Relaxed structures from a DFT study of Ag on C's site in SiC (F-43m)

They can include metastable forms and reference structures, such as a clean host or a free molecule. Learned potentials proposed many of the starting structures, and made any amorphous part.

A periodic cell (AgC35Si36, charge +1), relaxed in r2SCAN with forces of up to 0.18 eV/Å left:
72
Lattice="0 -4.3567 8.7134 8.7134 0 4.3567 -4.3567 8.7134 0" pbc="T T T"
Ag 1.122 1.438 1.053
C -1.141 3.3 1.076
Si -2.22 4.38 2.197
Si 0.019 6.506 2.184
Si 2.299 -0.154 2.301
Si -0.343 2.428 2.518
C 1.071 -1.115 3.286
C 3.281 1.085 3.275
C 1.111 3.287 3.3
C -1.095 5.443 3.272
C 3.266 5.437 3.266
C 1.094 7.61 3.264
C -1.183 1.046 3.36
Si 2.169 6.505 4.343
Si -0.013 -0.011 4.38
Si 4.38 -0.016 4.366
Si 2.182 2.175 4.366
Si 6.518 2.174 4.361
Si 4.351 4.346 4.353
Si -0.016 4.367 4.384
Si -2.178 6.513 4.378
C 3.275 -1.098 5.428
C 1.086 1.093 5.433
C 3.271 3.259 5.44
C 1.113 5.442 5.429
C 5.425 5.453 5.444
C 5.451 1.084 5.454
C -1.093 3.256 5.455
C -3.272 5.429 5.458
C 3.239 7.598 5.452
Si -0.005 -2.189 6.528
Si 2.2 0.021 6.506
Si 6.524 -0.01 6.544
Si -0.001 2.177 6.541
Si 4.355 2.183 6.535
Si -2.176 4.339 6.533
Si 2.186 4.345 6.532
Si 0.045 6.539 6.502
Si 4.339 6.522 6.539
C -0.997 5.391 7.534
C 1.066 -1.065 7.583
C 5.46 -1.099 7.625
C -1.091 1.083 7.625
C 3.275 1.092 7.619
C -3.272 3.243 7.614
C 1.1 3.251 7.619
C 5.429 3.264 7.634
C 3.262 5.437 7.626
Si 2.58 -1.87 8.325
Si 6.541 -2.182 8.71
Si -0.003 0.009 8.713
Si 4.385 0.015 8.695
Si -2.183 2.16 8.713
Si 2.187 2.174 8.705
Si 0.02 4.335 8.699
Si 4.342 4.348 8.717
Si 6.492 2.186 8.759
C 5.441 -3.276 9.794
C 3.317 -1.064 9.832
C 7.618 -1.104 9.814
C 1.099 1.071 9.798
C 5.429 1.087 9.831
C -1.068 3.234 9.794
C 3.262 3.256 9.808
Si 4.375 -2.187 10.894
Si 2.184 0 10.893
Si 6.532 -0.009 10.901
Si 4.34 2.153 10.883
Si 2.16 4.34 10.872
C 7.607 -3.272 11.975
C 5.446 -1.1 11.985
Si 4.227 4.208 12.961
